Within DFT (r2SCAN), monoclinic Co2CuAl4 (space group C2/m) is found to have a magnetic moment per atom of 0.32 μ_B/atom.
Within WC, rhombohedral Fe3PO7 (space group R3m) (at the lattice parameters of Ni3PO7) is found to have a magnetic moment per atom of 1.32 μ_B/atom.
Within DFT (PBEsol), cubic BaVO3 (-1.5% strain applied along the [111] axis) (remark: doubtful) is found to have a magnetic moment per atom of 0.06 μ_B/atom.
Mg2HfZrCo2Ga2 (space group P-4m2) (on the lattice of Mg2HfZrRh2Ga2) was studied in DFT (PBEsol), where its magnetic moment per atom equals 0.16 μ_B/atom.
Within PBEsol+SOC, USbAs (space group P4/nmm) (remark: doubtful) is found to have a magnetic moment per atom of 0.34 μ_B/atom.
tetragonal Ti4Mn3Pd (space group P4/mmm) was studied in DFT (PBEsol), where its magnetic moment per atom equals 0.05 μ_B/atom.
Within MN15-L, high-temperature tetragonal La2NiO4 is found to have a magnetic moment per atom of 0.00 μ_B/atom.
orthorhombic MnFe2In3 (space group Cmmm) was studied in DFT (r2SCAN), where its magnetic moment per atom equals 1.40 μ_B/atom.
rhombohedral Fe4CoAl2 (space group R-3m) (under 6 GPa) was studied in v2-sregTM, where its magnetic moment per atom equals 1.15 μ_B/atom.
Within DFT (PBEsol), rhombohedral MnAl2HfO6 (space group R3) (remark: not the ground state) is found to have a magnetic moment per atom of 0.50 μ_B/atom.
MnFe7 (space group I4/mmm) (+5.4% shear strain between [100] and [001]) was studied in DFT (r2SCAN), where its magnetic moment per atom equals 2.07 μ_B/atom.
Within OFR2, Co2AlSi (space group Fm-3m) (spins alternating (001) planes) is found to have a magnetic moment per atom of 0.00 μ_B/atom.
Within rev-vdW-DF2, monoclinic MnPdO4 (space group C2/m) is found to have a magnetic moment per atom of 0.50 μ_B/atom.
AgMnInTe3 (space group Cm) (spins up-up-down) was studied in DFT (r2SCAN), where its magnetic moment per atom equals 0.28 μ_B/atom.
FePdSb (space group P4/nmm) (spins parallel) was studied in hybrid DFT (HSE06), where its magnetic moment per atom equals 1.07 μ_B/atom.
Within DFT (PBEsol), tetragonal FeNi3 (space group I4/mmm) (remark: not the ground state; doubtful) is found to have a magnetic moment per atom of 0.00 μ_B/atom. Experimentally, FeNi3 (Pm-3m) has a saturation moment per atom of 1.183 μB (magnetic induction).
Within hybrid DFT (HSE06), cubic NiMgAs (space group F-43m) (at the lattice parameters of NiZnAs) is found to have a magnetic moment per atom of 0.00 μ_B/atom.
cubic PdCo4Ag (space group F-43m) was studied in DFT (r2SCAN), where its magnetic moment per atom equals 1.34 μ_B/atom.
Within DFT (r2SCAN), monoclinic CaFeOTe (space group P21/m) (+2% biaxial strain parallel to (001)) is found to have a magnetic moment per atom of 0.00 μ_B/atom.
Within mTASK, rhombohedral RbCeS2 (space group R-3m) ([11-20]–[0001] shear strain: +4.5%) is found to have a magnetic moment per atom of 0.25 μ_B/atom.
L12 VPd3 was studied in AM05, where its magnetic moment per atom equals 0.31 μ_B/atom.
cubic MnZn12 (space group Im-3) was studied in PBEsol+SOC, where its magnetic moment per atom equals 0.20 μ_B/atom.
Within DFT (r2SCAN), orthorhombic CoNi4Ag3 (space group Cmmm) is found to have a magnetic moment per atom of 0.54 μ_B/atom.
K2MnGeF6 (space group R-3) (spins up-up-down) was studied in mBEEF, where its magnetic moment per atom equals 0.17 μ_B/atom.
La2NiAlO6 (space group R-3) was studied in HSE12, where its magnetic moment per atom equals 0.10 μ_B/atom.
tetragonal CeYAu4In2 (space group P4/mmm) was studied in SOGGA11 (remark: doubtful: the run may have ended in a false, metastable or unconverged electronic or spin state), where its magnetic moment per atom equals 0.00 μ_B/atom.
Within DFT (PBEsol), trigonal NbMn8Ni3 (space group P3m1) is found to have a magnetic moment per atom of 0.07 μ_B/atom.
rhombohedral TiPt2Al4 (space group R-3m) (-0.75% biaxial strain parallel to (11-20)) was studied in DFT (PBEsol), where its magnetic moment per atom equals 0.09 μ_B/atom.
Within DFT (PBEsol), trigonal Ba3MnSb2O6 (space group P-3m1) (under 9 GPa) is found to have a magnetic moment per atom of 0.35 μ_B/atom.
Within hybrid DFT (HSE06), tetragonal NpAsS (space group P4/nmm) (+1.5% biaxial strain parallel to (001)) (remark: doubtful: the k-mesh, or the interpolation on it, may be too coarse) is found to have a magnetic moment per atom of 1.25 μ_B/atom.
MnO2 (space group Pnnm) (+0.5% biaxial strain in the (001) plane) was studied in DFT-LDA, where its magnetic moment per atom equals 0.00 μ_B/atom.
Fe2Pd2Ni3 (space group C2/m) was studied in DFT (PBEsol), where its magnetic moment per atom equals 1.17 μ_B/atom.